Simulation summary

trirutile Fe<sub>2</sub>O<sub>6</sub>Te / DFT-PBEsol / density of states within about 0.4 eV of the Fermi energy 0.514 states/eV per atom / spin polarization near the Fermi level -50.98 % / maximum site-projected spin moment 1.163 Bohr magnetons [lab value: ordered moment = 4.35 μB (for Fe, 3 K, neutron powder diffraction)]
Ge<sub>4</sub>Ni<sub>2</sub>Zr<sub>3</sub> in C2/m, point defect Vac<sub>Zr</sub>[0] (8-fold site), 27-atom host supercell / DFT (LDA) / density of states within about 0.4 eV of the Fermi energy 0.530 states/eV per atom
Ir<sub>2</sub>Nb<sub>5</sub>Ta in P-4m2 / optB88-vdW / density of states within about 0.4 eV of the Fermi energy 0.750 states/eV per atom
Ga<sub>4</sub>In<sub>4</sub>Mg in I4/mmm, point defect H<sub>i</sub>[0], 27-atom host supercell / HISS / density of states within about 0.4 eV of the Fermi energy 0.340 states/eV per atom
Pd<sub>5</sub>Sn in R32, point defect Au<sub>Pd</sub> (next to 10 Pd and 2 Sn), 1-in-20 replacement / DFT-r2SCAN / density of states within about 0.4 eV of the Fermi energy 0.637 states/eV per atom
Cu<sub>7</sub>Ni<sub>2</sub> in P-31m, point defect Vac<sub>Cu</sub>[0] (next to 10 Cu and 2 Ni), 27-atom host supercell / DFT-HSE06 / density of states within about 0.4 eV of the Fermi energy 0.337 states/eV per atom
AlCNTi<sub>3</sub> in P-3m1, point defect Vac<sub>N</sub>[0], 48-atom host supercell / DFT-PBEsol / density of states within about 0.4 eV of the Fermi energy 0.427 states/eV per atom
AlGa<sub>6</sub>La in P4/mmm, point defect Hg<sub>Ga</sub> (next to 2 Al and 3 Ga), 1-in-24 replacement / DFT-HSE06 / density of states within about 0.4 eV of the Fermi energy 0.295 states/eV per atom
Al<sub>2</sub>TaTi in P4/mmm, point defect Vac<sub>Ta</sub>[0], 32-atom host supercell / HSE12s / density of states within about 0.4 eV of the Fermi energy 0.478 states/eV per atom
Co3Pd in P4/mmm, neutral Co vacancy (next to 8 Co and 4 Pd), 32-atom cell / DFT-PBEsol / density of states within about 0.4 eV of the Fermi energy 1.099 states/eV per atom / spin polarization near the Fermi level -64.45 % / total spin moment m<sub>s</sub> of the cell 41.83 Bohr magnetons / maximum site-projected spin moment 1.840 Bohr magnetons
BiCa<sub>2</sub>O<sub>4</sub> in Fd-3m, point defect Vac<sub>Bi</sub>[0], 56-atom host supercell / PBEsol+D3(BJ) / density of states within about 0.4 eV of the Fermi energy 0.246 states/eV per atom
La2BiO2 in I4/mmm / LAK / density of states within about 0.4 eV of the Fermi energy 0.150 states/eV per atom
MnO<sub>6</sub>Pt<sub>3</sub> in Cmmm, point defect O<sub>i</sub>[0], 30-atom host supercell / DFT-PBEsol (remark: not the ground state; doubtful: the moment doesn't fit the electron count, so bands are partly filled on this k-mesh) / density of states within about 0.4 eV of the Fermi energy 0.260 states/eV per atom / spin polarization near the Fermi level 9.33 % / total spin moment m<sub>s</sub> of the cell 14.26 Bohr magnetons / maximum site-projected spin moment 4.004 Bohr magnetons
Pt9CuZn2 in P4/mmm / rev-vdW-DF2 / density of states within about 0.4 eV of the Fermi energy 0.771 states/eV per atom
GePd<sub>2</sub> in I4/mmm / HISS / density of states within about 0.4 eV of the Fermi energy 0.246 states/eV per atom
Ge<sub>5</sub>Si<sub>2</sub>Sn in P3m1, point defect As<sub>Si</sub> (site 3 of 4), x_As = 25% / DFT-HSE06 / density of states within about 0.4 eV of the Fermi energy 0.127 states/eV per atom